Longitudinal speed of sound: calculated and measured

A15 V3Si (Pm-3n). Calculations give 7.109 km/s with PET-OMAD-S (machine-learned potential), 6.691 km/s with r2SCAN meta-GGA, 6.531 km/s with DFT (PBEsol), 6.802 km/s with PET-OMat-S (machine-learned potential) and 6.585 km/s with SevenNet-l3i5 (machine-learned potential). In the lab it is 7.116 km/s (ultrasonic) and 7.12 km/s (by ultrasound).

orthorhombic Cu2GeSe3 (Imm2). Calculations give 4.181 km/s with PET-OMAD-S (machine-learned potential), 4.349 km/s with DFT (PBEsol) and 4.35 km/s with r2SCAN meta-GGA. Experiment gives 4.02 km/s (298 K, ultrasonic).

PbF2 (Fm-3m). Calculations give 3.66 km/s with vdW-DF3-opt2, 3.81 km/s with SCAN, 3.75 km/s with r2SCAN meta-GGA, 3.709 km/s with DFT (PBEsol) and 3.602 km/s with DFT (PBE). Experiment gives 3.431 km/s (fluorite, 300 K, Hill average of single-crystal elastic constants, ultrasonic pulse), 3.407 km/s (fluorite, 298 K, Hill average of single-crystal elastic constants, resonance) and 3.43 km/s (fluorite, polycrystal).

MnGeO3 ilmenite. Calculations give 7.05 km/s with r2SCAN+U. In the lab it is 6.96 km/s (ilmenite structure, polycrystal).

samarium gallium garnet (Sm3Ga5O12). Calculations give 6.5 km/s with r2SCAN meta-GGA. Experiment gives 6.421 km/s (garnet, cubic, 293 K, Hill average of single-crystal constants, ultrasonic pulse).

normal spinel Mg2SnO4. Calculations give 7.235 km/s with r2SCAN meta-GGA, 7.297 km/s with HSE06 hybrid DFT, 6.973 km/s with DFT (PBE), 7.036 km/s with DFT (PBEsol) and 7.295 km/s with PET-OMat-S (machine-learned potential). Measurements give 6.83 km/s (spinel, polycrystal).

CuSbS2 (Pnma). Calculations give 4.38 km/s with r2SCAN+D3, from the elastic constants. Experiment gives 3.13 km/s (single crystal, ultrasound).

Y3Fe5O12 (Ia-3d). Calculations give 6.95 km/s with DFT-LDA, 6.87 km/s with PBE+U, 6.86 km/s with DFT (PBEsol), 7.14 km/s with r2SCAN meta-GGA and 6.75 km/s with DFT (PBE). Measurements give 7.193 km/s (garnet, 293 K, Hill average of single-crystal elastic constants, ultrasonic pulse), 7.2 km/s (garnet) and 7.29 km/s (garnet).

Tl (P63/mmc). Calculations give 1.9 km/s with AM05, 2.06 km/s with DFT-LDA, 1.87 km/s with r2SCAN meta-GGA, 1.94 km/s with PBE+D3 and 1.769 km/s with DFT (PBE). Experiment gives 1630 m/s, or 1.63 km/s (293 K).

Lu2O3 (Ia-3). Calculations give 5.26 km/s with r2SCAN meta-GGA. Measurements give 5.073 km/s (Mn2O3 type, polycrystal, 293 K, 96% dense, resonance).

B1 KBr. Calculations give 3.067 km/s with DFT (PBEsol), 3.175 km/s with r2SCAN meta-GGA, 2.999 km/s with DFT (PBE), 2.81 km/s with revPBE and 3.16 km/s with optB86b-vdW. Measurements give 3.075 km/s (isotropic speed).

EuF2 (Fm-3m). Calculations give 4.33 km/s with r2SCAN meta-GGA. Experiment gives 4.085 km/s (fluorite, 300 K, Hill average, ultrasonic pulse).